DFT results

According to DFT (PBE), a (100)-oriented surface of Y2ScInN4 (I4/mmm) (slab thickness = 9.5 Å) has a theoretical min. direct gap of 0.390 eV.
According to HSE06@PBE, a (010)-oriented surface of TaNbO5 (P2_1/m) (slab thickness = 7.7 Å) has a theoretical min. direct gap of 5.036 eV.
At the DFT-LDA level, a (010)-oriented surface of In2AlPSb2 (Cm) (slab thickness = 4.4 Å) shows a theoretical min. direct gap of 1.541 eV.
According to PBE0+D4, a (11-20)-oriented surface of IGZO (InGaZnO4) (R3m) (slab thickness = 6.7 Å) has a theoretical min. direct gap of 3.852 eV. As measured, bulk InGaZnO4 (R-3m) has a band gap of 3.27 eV (powder, optical gap).